DFT results

When the InRu3Nb2(110) surface [P4/mmm] (4.5 Å film) is calculated with vdW-DF-cx (remark: doubtful: it includes the strain energy of another functional's geometry), the E_surf is 2.20 J m-2.
We ran WC on Sn(Ag) (site 1 of 2) in silver thiophosphate [Pmn21] (1 in 12) (remark: doubtful: it includes the strain energy of another functional's geometry) and found that its substitution energy is 0.30 eV.
We ran EV93 on Pb(Li) (site 1 of 2) in wurtz-kesterite SnZnLi2S4 (1 in 8) and found that its total spin magnetic moment of the cell is 0.993 Bohr magnetons and its highest spin magnetic moment among all atomic sites is 0.246 Bohr magnetons.
We ran LDA on Al6CoRh2Ru3 [Immm] (remark: doubtful: it includes the strain energy of another functional's geometry) and found that its ΔEf is -0.82 eV/atom.
We ran HISS on the CuNiZr4(100) surface [I422] (6.5 Å film) and found that its workfunction is 3.14 eV.
When the Al4Zn4Ag3(100) surface [P-1] (14.1 Å film) is calculated with PBEsol, the density of electronic states g(E) within roughly 0.2 eV on either side of the Fermi level is 0.299 states/eV per atom.
We ran HSE06 on the stannite CdAg2GeSe4(100) surface [I-42m] (14.7 Å film) and found that its calculated band gap Eg is 1.26 eV.
We ran r²SCAN on the (11-20) surface of IrRhNi2Al4 [R-3m] (6.2 Å film) and found that its workfunction is 4.93 eV.
When GeGaF5 [C2/c] is calculated with HSE06, the calculated band gap Eg is 5.50 eV.
When the (010) surface of La5YSb6 [C2/m] (20.4 Å film) is calculated with HSE06 (remark: doubtful: it includes the strain energy of another functional's geometry), the E_surf is 1.00 J m-2.
When a two-dimensional structure of GaIn2TeSe2 [Cm] (1 layer) is calculated with rVV10 (remark: doubtful), the E_vac − E_CBM is 4.45 eV.
When dicobalt boride [I4/mcm] is calculated with vdW-DF2, the density of electronic states g(E) within roughly 0.2 eV on either side of the Fermi level is 1.016 states/eV per atom, the spin polarization P close to the Fermi level is -49.39 % and the highest spin magnetic moment among all atomic sites is 0.964 Bohr magnetons. Experimentally, it has an ordered moment of 0.81 μB (single crystal, for Co, magnetometry).
We ran HSE06 on Ta(Nb) (next to 3 Hf, 3 Mo and 6 Nb) in Mo3Nb2Hf3C4 [P3m1] (16.7% Ta) and found that its density of electronic states g(E) within roughly 0.4 eV on either side of the Fermi level is 0.521 states/eV per atom.
When the (010) surface of Hf2Nb2CN2 [Imm2] (6.7 Å film) is calculated with PBEsol, the workfunction is 3.15 eV.
We ran PBEsol on AlCo8Nb2Ti [Fmm2] and found that its crystallographic density Dx is 8.631 g/cm3, its average nearest-neighbor distance is 2.481 Å, its unit-cell edge length a is 6.959 Å, its b lattice parameter is 7.289 Å, its c-axis lattice parameter is 22.22 Å and its average distance between Ti and its 12 nearest neighbours is 2.542 Å.
When HfCaLi2F8 [I-4] is calculated with CAM-B3LYP, the calculated largest spacing between adjacent energy levels near the Fermi level is 12.77 eV and the calculated HOMO-LUMO energy gap ΔEHL is 12.77 eV.